D019 WIr3 [P63/mmc], Sc substituting for Ir, 1 in 18 / r2SCAN meta-GGA / lattice constant a: 5.531 Å / cell parameter along the c axis: 4.423 Å / mean dopant–neighbour distance over the 12 closest atoms: 2.775 Å / volumetric strain based on volume per atom: 1.351 %
STe3Zn4 [P-43m, No. 215] / GGA-PBEsol / ω_max(Γ) of the simulation cell: 261.1 1/cm / mixing energy relative to ZnS and ZnTe in the F-43m structure: 42.96 meV per atom
Ag8Sc [I4/mmm, No. 139], (110) facet, 6.1 Å slab / HISS (remark: doubtful: it includes the strain energy of another functional's geometry) / surface energy γ: 0.82 J/m²
AsFeO4 [Pmn21, No. 31] / r2SCAN meta-GGA (remark: not the ground state) / maximum spin magnetic moment on a single atom: 4.156 μ_B; vs experimental value: AsFeO4 (P21/c): ordered moment = 4.01 μB (for Fe, 4.2 K, time-of-flight neutron powder diffraction)
BaO3Sn [Imma, No. 74], In_Sn center, 1-in-6 replacement / SG4 / ΔE_sub: 2.28 eV
CLa6N2 [P-1, No. 2], (110) facet, 9.3 Å slab / GGA-PBEsol (remark: doubtful: the cells may differ in a second way, such as a distortion that only some of them made, so their differences needn't come from the stated change) / density of states within about 0.2 eV of the Fermi energy: 0.976 states/eV per atom
AlInSb2 [R3m, No. 160], Ge_Al center (site 2 of 2), 1-in-8 replacement / DD-r2SCANH / computed energy gap between occupied and unoccupied states: 0.000 eV
BaBiO3 [R3, No. 146], V_O^× center (site 2 of 2), 30 atoms per supercell / HSE06 hybrid DFT / computed largest energy gap near the Fermi level: 2.517 eV / computed energy gap between occupied and unoccupied states: 2.517 eV
S3Ti [Cmcm, No. 63], nanosheet, 2 ML / HSE06+D3 / computed bandgap: 1.04 eV; vs experimental value: bulk S3Ti (P21/m): band gap = 1.3 eV
Ag5Sr [F-43m, No. 216], Na_Sr center, 1-in-4 replacement / HSE06 hybrid DFT / density of states within about 0.4 eV of the Fermi energy: 0.270 states/eV per atom
CuAu-ordered AlCuS2, O_S center, 1-in-32 replacement / r2SCAN meta-GGA / ΔE_sub: -1.68 eV
MgSc3O [Pm-3m], neutral O vacancy, 40-atom cell, from the pure elements / GGA-PBEsol / defect formation enthalpy ΔHf: 6.90 eV